Simulation summary

At the Tersoff (force field) level, Ge7Si5 [Cm] (-3.6% biaxial strain in the (001) plane) shows a volume of 20.5 Å³/atom. According to PET-MAD-S 1.6 (machine-learned potential), HfTiC2 [Cmmm] has a volume of 12.4 Å³/atom. According to PBEsol+D3, ordered Zn0.25Cd0.75O [P-43m] (uniaxially strained by +2.25% along [001]) has a volume of 15.0 Å³/atom. At the RPBE level, ordered MgS0.5Se0.5 [P-4m2] shows a volume of 26.1 Å³/atom. According to DFT (PBEsol), Lu2GaAlO6 [Cm] has a volume of 11.5 Å³/atom. Experimentally, LiNbO2 (P63/mmc) has a volume of 9.66 Å³/atom (diffraction). According to DFT (PBE), LiNbO2 [P-3m1] has a volume of 11.0 Å³/atom. At the MS2 level, ordered GeTe0.25Se0.75 [R3m] (P = 8 GPa) shows a volume of 20.5 Å³/atom. At the bond-order (force field) level, ordered Cd0.5Zn0.5Te [P3m1] shows a volume of 30.7 Å³/atom. Measurements on unstrained Si3N4 (P63/m) find a volume of 10.39 Å³/atom (150 K, diffraction). According to DFT (PBEsol), spinel Si3N4 (under biaxial strain of +1% in the (001) plane) has a volume of 8.4 Å³/atom. According to r2SCAN meta-GGA, Pt3Al [Pm-3m] has a volume of 14.7 Å³/atom. Measurements on RhGe (Pnma) find a volume of 15.01 Å³/atom (diffraction). At the DFT (PBEsol) level, B20-type RhGe shows a volume of 14.2 Å³/atom. According to MACE-MPA-0 (machine-learned potential), CdFe2O4 [I41/amd] (-1% biaxial strain in the (001) plane) has a volume of 12.3 Å³/atom. According to DFT (PBEsol), Cu2P2Se7 [C2/m] has a volume of 22.8 Å³/atom. At the WC level, CsAuCuCl3 [Ama2] shows a volume of 26.0 Å³/atom. At the PBE+D3(BJ) level, ordered LiCl0.5I0.5 [P4mm] shows a volume of 22.3 Å³/atom. At the MACE-MPA-0 (machine-learned potential) level, TiAlSc2O6 [R32] shows a volume of 11.7 Å³/atom. According to DFT (PBE), ordered Sn0.25Ge0.75 [P-4m2] (under biaxial strain of -1% in the (100) plane) has a volume of 26.5 Å³/atom. At the DFT-LDA level, Ag2In2AsF [P4mm] (P = 10 GPa) shows a volume of 16.9 Å³/atom. Measurements on unstrained Tl2Ba2CuO6 (Cmce) find a volume of 15.87 Å³/atom (diffraction). According to PET-OMAD-S (machine-learned potential), Tl-2201 (Tl2Ba2CuO6) [I4/mmm] (under biaxial strain of +1.5% in the (100) plane) has a volume of 15.9 Å³/atom. When Cu2S (P43212) is measured, the volume is 15.02 Å³/atom (diffraction). At the DFT (PBEsol) level, Cu2S [I41/amd] shows a volume of 14.8 Å³/atom. According to r2SCAN meta-GGA, SnGe2Te3 [P4/mmm] has a volume of 28.7 Å³/atom. At the r2SCAN meta-GGA level, Ge3Si5 [R3m] shows a volume of 21.0 Å³/atom. In experiments on FeSe (P4/nmm) at ambient pressure, the volume is 19.66 Å³/atom (295 K, diffraction). At the rev-vdW-DF2 level, FeSe [Cmme] (P = 4 GPa) shows a volume of 16.8 Å³/atom. According to SevenNet-l3i5 (machine-learned potential), ordered ZnS0.5Se0.5 [P-4m2] (uniaxially strained by -1% along [100]) has a volume of 21.8 Å³/atom. According to rigid-ion Morse (force field), ordered Mg0.75Zn0.25O [P4/mmm] (uniaxially strained by -3.6% along [001]) has a volume of 9.3 Å³/atom. At the SevenNet-0 (machine-learned potential) level, InGaS3 [P63/mmc] shows a volume of 21.9 Å³/atom. When unstrained NiSe (P63/mmc) is measured, the volume is 15.55 Å³/atom (diffraction). At the vdW-DF-cx level, sederholmite (NiSe) (under biaxial strain of +2% in the (11-20) plane) shows a volume of 15.6 Å³/atom. According to rigid-ion Morse (force field), ZrTi3O8 [P1] (+0.5% biaxial strain in the (001) plane) (remark: doubtful) has a volume of 12.3 Å³/atom. At the MACE-MPA-0 (machine-learned potential) level, LuVIn [Fmm2] (under biaxial strain of -1.5% in the (010) plane) shows a volume of 21.1 Å³/atom. According to PET-MAD-S 1.6 (machine-learned potential), ordered W0.5Mo0.5N [P3m1] (P = 4 GPa) has a volume of 9.9 Å³/atom. Experiment gives unstrained Pb2MoO5 (C2/m) a volume of 17.19 Å³/atom (293 K, diffraction). According to PET-OMat-S (machine-learned potential), Pb2MoO5 [C2/m] (uniaxially strained by +2% along [010]) has a volume of 18.6 Å³/atom. According to r2SCAN+rVV10, AlB2N3 [C2/m] (P = 1.5 GPa) has a volume of 9.9 Å³/atom.